crystal  space group  system  method  remark  result  experiment
Sr2FeO3F  I4mm  Mg dopant on a Fe site (Mg_Fe), 1 in 4  DFT (r2SCAN)  -  lattice constant a 3.839 Å; lattice parameter c 13.02 Å; average nearest-neighbor distance at the 5-coordinate dopant site 2.017 Å; relative variation of the volume per atom -0.932 %  -
TlCl  Fm-3m  -  DFT (PBEsol)  -  mean atomic volume 32 Å^3/atom  TlCl (Pm-3m): volume 29.68 Å³/atom (diffraction)
Ga2PSb(110) slab  I-42d  4.1 Å film  PBEsol+D3(BJ)  doubtful: it includes the strain energy of another functional's geometry  surface energy per unit area 0.8 J/m^2  -
Ag6Al  R-3  (0001) surface, 7.0 Å film  DFT (PBEsol)  doubtful  density of states within about 0.2 eV of the Fermi energy 0.355 states/eV per atom  -
TaNb2Si6  C222  -  r²SCAN+SOC  -  mean atomic volume 15 Å^3/atom  -
Cd5STe4  Cm  neutral antisite Te on the Cd sublattice (Te_Cd) (site 3 of 5), 30-atom cell  DFT (r2SCAN)  -  mean outward displacement of first-shell atoms from the defect site 0.174 Å; greatest distance moved by any host atom 0.350 Å  -
ThOI2  R3m  two-dimensional (2D) nanosheet, 4 layers  HSE06+D3(BJ)  -  valence band maximum below the vacuum level 6.3 eV  -
Zr4TiNbN6  P3m1  neutral N vacancy (site 6 of 6), 48-atom cell  hybrid DFT (HSE06)  -  density of states within about 0.4 eV of the Fermi energy 0.306 states/eV per atom  -
GdAl2Si2(11-20) slab  P-3m1  8.3 Å film  hybrid DFT (HSE06)  -  work function 4.0 eV  -
Sc4GaAl3N8  Cm  neutral Ga self-interstitial (Ga_i), 32-atom cell, from the pure elements  PET-OMat-S (machine-learned potential)  -  E_f 5.0 eV  -
Pt2Sn5  R-3m  -  OFR2  doubtful: it includes the strain energy of another functional's geometry  heat of formation -0.3 eV atom⁻¹  -
Ti8Nb2CrSb5  C2  -  DFT (PBEsol)  -  density of states within about 0.4 eV of the Fermi energy 0.886 states/eV per atom  -
Li2ZrF6(11-20) slab  P-31m  5.0 Å film  DFT (PBEsol)  -  EA 2.1 eV  -
U2RuC2  I4/mmm  N dopant on a C site (N_C), 1 in 10  DFT (r2SCAN)  -  density of states within about 0.4 eV of the Fermi energy 0.964 states/eV per atom; spin polarisation near the Fermi level 64.00 %; total magnetization of the cell 9.924 Bohr magnetons; maximum site-projected spin moment 1.065 Bohr magnetons  -
SnHfSe3  P-1  Bi substituting for Hf, 1 in 6  rVV10  -  ΔE_sub 2.5 eV  -
rhombohedral La2CoMnO6  -  -  SevenNet-0 (machine-learned potential)  -  lowest zone-center optical phonon frequency (negative if imaginary) 49.39 cm-1  -
ScSbSe2Te  P1  -  HSE06+D3(BJ)  -  theoretical largest eigenvalue gap in the neighborhood of the Fermi level 1.212 eV; theoretical ε(lowest unoccupied) − ε(highest occupied) 1.212 eV  -
Zr2Pd9Ge  P4/mmm  Nb dopant on a Zr site (Nb_Zr), 1 in 4  r²SCAN+rVV10+SOC  doubtful: the average over energy may be far from the value at the Fermi level itself, and can even change the other way  density of states within about 0.4 eV of the Fermi energy 0.334 states/eV per atom  -
NbO2I  -  Br dopant on an I site (Br_I) in a sheet, 25% Br  HSEsol  doubtful  valence band maximum below the vacuum level 6.6 eV  -
TaPdNiTe3  P21/m  sheet, 1 layer  r²SCAN+D3(BJ)  -  heat of formation -0.3 eV atom⁻¹  -
Pt3O4  Pm-3n  (111) surface, 8.1 Å film  HSE03  -  work function 5.8 eV  -
CsClF6  R-3m  S dopant on a Cl site (S_Cl), 1 in 4  DFT (r2SCAN)  -  lattice constant a 5.674 Å; lattice parameter c 14.94 Å; average nearest-neighbor distance at the 6-coordinate dopant site 1.579 Å; relative variation of the volume per atom -1.113 %  -
HgZnS2  Pna21  (010) surface, 7.9 Å film  r²SCAN+SOC  -  theoretical energy band gap 2.0 eV  -
HfZrPtTe6  P3m1  -  rev-vdW-DF2  -  density of states within about 0.4 eV of the Fermi energy 0.285 states/eV per atom  -
La3Pt2Si4  C2/m  neutral La vacancy (V_La) (site 1 of 2), 27-atom cell  DFT (PBEsol)  -  density of states within about 0.4 eV of the Fermi energy 0.599 states/eV per atom  -
PtNi2Ag3O6  C2/m  -  PET-OMat-S (machine-learned potential)  without LO-TO splitting  highest optical phonon frequency at Γ 596 cm-1  -
Rb3CrH6(110) slab  Fm-3m  9.3 Å film  HISS  -  maximum site-projected spin moment 2.461 Bohr magnetons  -
CsHg2TlTe2Se2  C2  -  PET-MAD-S 1.6+D3(BJ) (machine-learned potential)  -  Hill shear modulus 7.01 GPa; VRH-averaged elastic modulus E 18.03 GPa; maximum zone-centre vibrational frequency of the computational cell 235.2 cm-1; ΔE_mix vs. I222 CsHg2TlTe4 and I222 CsHg2TlSe4 7.424 meV per atom; isotropic Poisson ratio (VRH) 0.286; longitudinal acoustic velocity (polycrystalline average) 1.919 km/s  -
Sr2Cu  Pnma  (010) surface, 6.4 Å film  HISS  -  work function 2.8 eV  -
ZrCoGe  Pnma  -  DFT (r2SCAN)  -  mean atomic volume 15 Å^3/atom  -
BaPd2Ga  P63/mmc  (10-10) surface, 3.8 Å film  DFT (r2SCAN)  -  surface energy per unit area 1.1 J/m^2  -
Cr3Mn4(101) slab  I4/mmm  8.2 Å film  HSEsol  -  density of states within about 0.2 eV of the Fermi energy 0.679 states/eV per atom  -